First-principles data

Q: What does r²SCAN give for LiCaMoO4Cl (P2_1/m, No. 11)?
A: The V/N is 18.1 A^3/atom.

Q: What does r²SCAN give for HfZrAuN (Cmcm, No. 63)?
A: The V/N is 15.8 A^3/atom.

Task: estimate the r²SCAN result for L12 ZrRh3.
Answer: V/N 15.2 A^3/atom
Experiment gives it a volume of 15.14 Å³/atom (diffraction).

Q: What does r2SCAN+rVV10 give for KTcH2Br8 (P-1, No. 2)?
A: The V/N is 29.8 A^3/atom.

Q: What does r²SCAN give for NiPd3Sb2 (Cmc2_1, No. 36)?
A: The V/N is 16.8 A^3/atom.

Q: What does r2SCAN+U+rVV10 give for FeZrBr7 (Pc)?
A: The V/N is 34.7 A^3/atom.

Q: What does r²SCAN give for Ba3CeTh2N6 (C2/m)?
A: The V/N is 19.5 A^3/atom.

Task: estimate the r²SCAN result for Sr2Sn (Pnma).
Answer: V/N 38.3 A^3/atom
In experiments on it, the volume is 37.95 Å³/atom (diffraction).

Task: estimate the r²SCAN result for ScS (P6_3/mmc, No. 194).
Answer: V/N 18.0 A^3/atom
As measured, ScS (Fm-3m) has a volume of 17.23 Å³/atom (diffraction).

Task: estimate the r2SCAN+rVV10 result for Na2HoYSe4 (P2/m, No. 10).
Answer: V/N 25.0 A^3/atom

Q: What does r²SCAN give for La2FeGe3 (Fmmm, No. 69)?
A: The V/N is 23.0 A^3/atom.

Q: What does r²SCAN give for Na3CrNp2S6 (C2/m)?
A: The V/N is 22.2 A^3/atom.

Q: What does r2SCAN+rVV10 give for Ba2TiS4 (P2_1/m, No. 11)?
A: The V/N is 27.8 A^3/atom.
When Ba2TiS4 (Pnma) is measured, the volume is 27.27 Å³/atom (diffraction).

Task: estimate the r²SCAN result for Ti3Mo13 (Amm2).
Answer: V/N 15.6 A^3/atom

Task: estimate the r²SCAN result for Zn2P3Cl (C2/c, No. 15).
Answer: V/N 19.3 A^3/atom

Task: estimate the r²SCAN result for Sc2Ni3IrSn4 (P-4m2, No. 115).
Answer: V/N 18.7 A^3/atom